{"compound": "K2NiF4-type Ca2SiO4", "space_group": "I4/mmm", "experiment": "Ca2SiO4 (P21/c): volume 12.36 Å³/atom (diffraction)", "method": "DFT-PBEsol", "volume [Å³/atom]": 11}
{"compound": "EuAg3Ga", "space_group": "I4mm", "method": "DFT-HSE06", "remark": "doubtful: it relaxed to a cell whose proportions differ from the given one's by over 8%", "volume [Å³/atom]": 23}
{"compound": "Al3GaSb2Bi2", "space_group": "Fmm2", "method": "MACE-MPA-0 (machine-learned potential)", "volume [Å³/atom]": 31}
{"compound": "In2Ga3P4Sb", "space_group": "R3m", "method": "DFT (LDA)", "volume [Å³/atom]": 23}